Computed values

Within PBE+D3(BJ), ordered CdS0.75Se0.25 (Cm, monoclinic) (external pressure of 2 GPa) is found to have a calculated energy gap of 1.0 eV.

Within GGA-PBEsol, L11 NiCu (external pressure of 1.5 GPa) (remark: doubtful) is found to have a DOS near EF (about ±0.2 eV) of 0.845 states/eV per atom.

epsilon-triiron nitride ((11-20)-plane biaxial strain: +2%, cell clamped out of plane) was studied in GGA-PBEsol (remark: doubtful), where its strain energy per atom equals 11.78 meV per atom.

Within rigid-ion Morse (force field), alpha-lithium aluminum oxide (+0.5% uniaxial deformation along [0001]) is found to have a cell volume per atom of 8 Å³/atom. Experimentally, unstrained LiAlO2 (P41212) has a volume of 10.52 Å³/atom (diffraction).

Within GGA-PBE, FeNiB2 (Pmn21, orthorhombic) ((001) biaxial strain, ε = -2.4%) is found to have a strain energy per atom of 13.96 meV per atom and an average in-plane stress (tensile positive) of -12.09 GPa.

SnCuPF (P4/mmm, tetragonal) was studied in GGA-PBE, where its softest optical mode frequency at q = 0 (negative if unstable) equals -43.98 cm-1.

In3PAs2 (Imm2) was studied in PET-OMAD-S+D3(BJ) (machine-learned potential), where its cell volume per atom equals 26 Å³/atom.

A 2D sheet of MoTe2 (molybdenum ditelluride) was studied in GGA-PBEsol (remark: without LO-TO splitting), where its highest Γ-point phonon frequency equals 294 cm-1.

Within GGA-PBEsol, frankdicksonite (barium fluoride) is found to have a softest optical mode frequency at q = 0 (negative if unstable) of 182.8 cm-1, a direction-averaged optical dielectric constant of 2.405, a long-wavelength index of refraction (isotropic average) of 1.551 and a double refraction (ne − no) of 0.000. As measured, BaF2 (Fm-3m) has an electronic permittivity of 2.16 and a refractive index of 1.4 (approximate).

ordered Ga0.25Sc0.75N (Pmm2, orthorhombic) (external pressure of 4 GPa) was studied in HSE, where its calculated energy gap equals 2.2 eV.

ThCr2Si2-type LaCo2P2 (I4/mmm, tetragonal) ((110) biaxial strain, ε = +3%) was studied in SevenNet-l3i5 (machine-learned potential), where its cell volume per atom equals 17 Å³/atom.

FeSb (iron monoantimonide) (P63/mmc, hexagonal) was studied in GGA-PBE (remark: not the ground state), where its DOS near EF (about ±0.2 eV) equals 0.967 states/eV per atom, its degree of spin polarisation around EF equals -44.40 % and its largest local magnetic moment (spin contribution) equals 1.378 μ_B.

Within AM05, Sr2HgOsO6 (Fm-3m, cubic) (remark: doubtful: it includes the strain energy of another functional's geometry) is found to have a formation energy of -1.6 eV/atom.

Ag10Cu2Sn3Sb (Pm) (-1.6% uniaxial strain along [010]) was studied in GGA-PBE, where its cell volume per atom equals 19 Å³/atom.

Within GGA-PBE, InGaO3 (R3c) (-3% biaxial strain in the (11-20) plane) (remark: doubtful) is found to have a hole effective mass (harmonic mean over directions) of 1.524 mₑ.

NbW2HfSe8 (Pmm2, orthorhombic) was studied in GFN1-xTB (tight binding) (remark: doubtful: it relaxed to a cell whose proportions differ from the given one's by over 8%), where its DOS near EF (about ±0.4 eV) equals 0.609 states/eV per atom.

Within PET-OMat-S (machine-learned potential), LaYTi2O6 (P4/mmm, tetragonal) (external pressure of 1.5 GPa) is found to have a cell volume per atom of 12 Å³/atom.

Mg2GeSiO6 (R3, rhombohedral) was studied in GGA-PBE, where its formation energy equals -2.4 eV/atom.

ordered Ge0.75Si0.25 (P3m1, trigonal) was studied in GGA-PBEsol, where its lattice constant a equals 3.960 Å, its cell length c equals 13.05 Å, its density equals 4.609 g/cm^3, its avg. NN distance rNN equals 2.425 Å, its minimum distance from Si to its nearest neighbors equals 2.416 Å and its distance from Si to its farthest first-shell neighbor equals 2.422 Å.

Within GGA-PBE, MnAs2O6 (P-31m) (-0.8% uniaxial strain along [11-20]) is found to have a cell length c of 4.747 Å, a density of 5.118 g/cm^3, an avg. NN distance rNN of 1.902 Å, a minimum distance from As to its nearest neighbors of 1.861 Å, a distance from As to its farthest first-shell neighbor of 1.869 Å and an average lateral strain of 0.250 %. Experiment gives unstrained MnAs2O6 (P-31m) a = 4.796, c = 4.692 Å (neutron powder diffraction).

TiReS2Se2 (Pm, monoclinic) ((001) biaxial strain, ε = +2%) was studied in PBE+D3(BJ), where its calculated energy gap equals 0.0 eV.

Cs2AgSbF6 (Fm-3m, cubic) was studied in GGA-PBEsol (remark: without LO-TO splitting), where its highest Γ-point phonon frequency equals 434 cm-1.

Within r²SCAN, Ag9InAuBi (P3m1, trigonal) (remark: doubtful: it includes the strain energy of another functional's geometry) is found to have a formation energy of 0.0 eV/atom.

Sr2HfNbO6 (P4/mmm, tetragonal) was studied in r²SCAN, where its cell volume per atom equals 14 Å³/atom.